* yttrium phosphate (YPO₄) (I-42m): r2SCAN meta-GGA mean atomic volume 11.8 Å^3/atom; vs experiment: YPO4 (I41/amd): volume = 11.90 Å³/atom (diffraction)